DFT results

When CrBaO<sub>4</sub> (I4<sub>1</sub>/a) (-0.5% uniaxial strain parallel to [100]) is calculated with PET-MAD-S 1.6 (machine-learned potential), the volume per atom is 15.6 Å³ per atom. When unstrained CrBaO4 (Pnma) is measured, the volume is 15.38 Å³/atom (diffraction).